Calculated properties

SevenNet-l3i5 (machine-learned potential) predicts that Mn₃Co₃Sn₂ [P4mm, tetragonal] (+2.25% uniaxial strain along [100]) (remark: not the ground state) has a mean atomic volume of 13.9 Å³/atom.
DFT (PBEsol) predicts that SnGe₂O₆ [C2/c, monoclinic] (-0.5% biaxial strain in the (001) plane) has a lowest q = 0 optical phonon frequency ν_opt (minus sign if imaginary) of 57.76 cm⁻¹.
PBE+D3(BJ) gives WMo2S6 [P3m1] a mean atomic volume of 17.2 Å³/atom.
DFT (PBEsol) gives wurtzite CdSe (-1.5% uniaxial strain along [0001]) a mean strain normal to the load axis of 0.487 %.
EAM (force field) predicts that tetrataenite (NiFe) (+3% biaxial strain in the (100) plane) (remark: without LO-TO splitting) has a maximum zone-center phonon frequency (no LO-TO splitting) of 261 cm⁻¹.
DFT (PBEsol) gives TiSi6C7 [R3m] (-1.5% biaxial strain in the (0001) plane) a mean atomic volume of 10.4 Å³/atom.
PET-MAD-S 1.6 (machine-learned potential) gives KBiO2 [R-3m] (at 15 GPa) a mean atomic volume of 15.0 Å³/atom. Measurements on KBiO2 (C2/c) at ambient pressure find a volume of 18.92 Å³/atom (diffraction).
WC predicts that In₂NP [R3m, rhombohedral] (+2% biaxial strain in the (0001) plane, other dimensions held) has a strain energy per atom of 9.169 meV atom⁻¹ and a mean in-plane normal stress in the tension-positive convention of 3.406 GPa.
DFT (r2SCAN) predicts that Cu3AsSe4 [I-42m] has a lattice parameter a of 5.566 angstrom, a lattice constant c of 11.06 angstrom, a mass per unit volume of 5.637 g/cc, a ⟨dNN⟩ of 2.393 angstrom, a minimum first-shell coordination distance d_min of Cu of 2.381 angstrom and a longest Cu bond length in the first coordination shell of 2.406 angstrom. In experiments on it, a = 5.57, c = 10.957 Å (298 K) and the density is 5.61 g/cm³.
DFT (PBE) predicts that MoWO₅ [I4mm, tetragonal] (on the lattice of HfWO5) has a DOS within ~0.2 eV of EF of 0.463 states/eV per atom.
PET-OMat-S (machine-learned potential) predicts that TiCoPd3Si10 [R3m] has an elastic stiffness coefficient c44 of 40.01 GPa, a Voigt-Reuss-Hill Poisson ratio ν_VRH of 0.353, a polycrystalline longitudinal sound velocity of 5.962 km s⁻¹, a transverse wave speed cT in a polycrystalline solid of 2.845 km s⁻¹ and a Debye characteristic temperature from elastic data of 381.5 K.
DFT (PBE) predicts that In2AlNP2 [P3m1] has a Hill shear modulus of 37.39 GPa, an E_Hill of 96.76 GPa, an elastic stiffness coefficient c11 of 132.8 GPa, an elastic stiffness coefficient c12 of 52.13 GPa, an elastic stiffness coefficient c13 of 44.76 GPa and an elastic stiffness coefficient c33 of 156.5 GPa.
DFT (r2SCAN) gives CoRh₂ [Fm3̄m, cubic] a magnetization M of 1.40 μB per atom.
DFT (LDA) predicts that α-Cr has a DOS within ~0.2 eV of EF of 0.689 states/eV per atom, a mean Fermi speed of 5.592 10⁵ m/s, a ħω_p (directional average) of 7.740 eV and a product of resistivity and electron mean free path, averaged over directions of 5.335 10⁻¹⁶ Ω m².
DFT (PBE) gives h-ScN [P63/mmc] (remark: without LO-TO splitting) a maximum zone-center phonon frequency (no LO-TO splitting) of 497 cm⁻¹. Measurements on ScN (Fm-3m) find a highest zone-centre phonon of 340.7 cm⁻¹ (film, spectroscopic ellipsometry).
DFT (LDA) predicts that Y₄Sb₂S₃ [P4̄3m, cubic] has a mean atomic volume of 31.7 Å³/atom.
DFT (PBE) gives W2TiRuO8 [P2/m] (+2% biaxial strain in the (001) plane) a longest Ru bond length in the first coordination shell of 2.067 angstrom and a perpendicular strain ε⊥ along the (001) normal of -2.538 %.
SevenNet-0 (machine-learned potential) gives Li₂TaNbO₆ [R3, rhombohedral] (+2% biaxial strain in the (0001) plane) a mean atomic volume of 11.3 Å³/atom.
DFT (r2SCAN) predicts that a sheet of NiFePBr (+0.8% uniaxial strain in its plane, at right angles to a shortest lattice vector) (remark: doubtful) has a workfunction of 4.87 eV.
GFN1-xTB (tight binding) gives Ge₃Sn [P3m1, trigonal] a lowest q = 0 optical phonon frequency ν_opt (minus sign if imaginary) of 27.93 cm⁻¹.
DFT (r2SCAN) predicts that cassiterite (SnO₂) has a total-energy difference E − E_P6222 of -508.5 meV atom⁻¹.
DFT (PBEsol) predicts that ZrMoC2 [P4/mmm] (on the lattice of TaMoC2) has an elastic stiffness coefficient c13 of 146.4 GPa, an elastic stiffness coefficient c33 of 809.3 GPa, an elastic stiffness coefficient c44 of 179.1 GPa, a Voigt-Reuss-Hill Poisson ratio ν_VRH of 0.253, a polycrystalline longitudinal sound velocity of 9.010 km s⁻¹ and a transverse wave speed cT in a polycrystalline solid of 5.180 km s⁻¹.
DFT (PBEsol) predicts that AlB2-type ScB2 [P6/mmm] (+2% uniaxial strain along [11-20]) has a mean atomic volume of 10.0 Å³/atom. Experiment gives unstrained ScB2 (P6/mmm) a volume of 10.08 Å³/atom (diffraction).
DFT (PBEsol) gives Al₂Mn [Fm3̄m, cubic] a theoretical band gap of 0.00 eV.
PBE+D3(BJ) gives Sn₄S₅Se₃ [Cm, monoclinic] (Cm order with 33% unlike pairs) a theoretical band gap of 0.84 eV. As measured, SnS1.25Se0.75 (alloy, P-3m1) has an optical gap of 1.71 eV (300 K, piezoreflectance).
revPBE predicts that SrAlS₂F [P4/mmm, tetragonal] has a mean atomic volume of 18.6 Å³/atom.
DFT (LDA) gives Na3As-type Na₃Sb a mean atomic volume of 27.4 Å³/atom. As measured, Na3Sb (P63/mmc) has a volume of 29.48 Å³/atom (diffraction).
revTPSS predicts that Ti2NbN3 [P-3m1] has a DOS within ~0.2 eV of EF of 0.452 states/eV per atom.
DFT (r2SCAN) gives WMo₃Se₃Te₅ [Pm, monoclinic] (remark: doubtful: it includes the strain energy of another functional's geometry) a formation energy of -0.34 eV/atom.
PET-OMat-S (machine-learned potential) gives LiSc [P4/nmm, tetragonal] (P4/nmm order with 50% unlike pairs) a mean atomic volume of 21.3 Å³/atom.
DFT (PBE) predicts that IrPtNi2Si4 [Pm] (-1% biaxial strain in the (100) plane) has a theoretical band gap of 0.00 eV.
DFT (PBEsol) predicts that LaScTiBiO6 [Pm] (at 6 GPa) has a lattice parameter a of 5.072 angstrom, a cell parameter along the b axis of 3.453 angstrom, a lattice constant c of 7.644 angstrom, a mass per unit volume of 6.657 g/cc, a ⟨dNN⟩ of 1.984 angstrom and a minimum first-shell coordination distance d_min of O of 1.796 angstrom.